## tetragonal LuB2C2 [P4/mbm]
PBEsol results
volume: 9.5 Å³ per atom
expt.: volume = 9.76 Å³/atom (diffraction)

## Nb2Ga3Si [Fddd]
PBEsol results
formation energy: -0.30 eV per atom

## monoclinic In3Te2S2 [C2/m]
PBEsol results
density of states within about 0.2 eV of the Fermi level: 0.245 states/eV per atom

## tetragonal WO3 [P-421m]
optB88-vdW results
computed band gap: 1.09 eV
expt.: WO3 (monoclinic): band gap = 2.6 eV (approximate value)

## orthorhombic Fe2Co3Pt2Ni [Amm2]
PET-OMat-S (machine-learned potential) results
formation energy: -0.05 eV per atom

## tetragonal BaCu2O2 [I41/amd], +1% biaxial strain in the (001) plane
rigid-ion Morse (force field) results
remark: doubtful: it relaxed to a cell whose proportions differ from the given one's by over 8%
volume: 16.3 Å³ per atom
expt.: unstrained BaCu2O2 (I41/amd): volume = 16.48 Å³/atom (diffraction)

## rhombohedral ScIn3S6 [R-3], +1% biaxial strain in the (10-10) plane
PET-OMat-S (machine-learned potential) results
volume: 22.7 Å³ per atom

## vacancy-ordered double perovskite Cs2SnCl6
r²SCAN results
mean electron effective mass: 0.61 electron masses

## cubic Cr6IrRh [Pm-3], +2% biaxial strain in the (001) plane, other dimensions held
r²SCAN results
remark: doubtful
energy relative to the unstrained cell: 19.12 meV/atom

## TaRuCo2 [P4/mmm], -1.2% uniaxial strain along [100]
r²SCAN results
volume: 12.7 Å³ per atom

## orthorhombic Rh2GeAs [Pmc21]
PBEsol results
lowest optical phonon at the zone centre (negative if imaginary): 100.3 cm⁻¹

## rhombohedral TaMoS2Se2 [R3m]
HSE06+D3(BJ) results
remark: doubtful: it includes the strain energy of another functional's geometry
formation energy: -0.96 eV per atom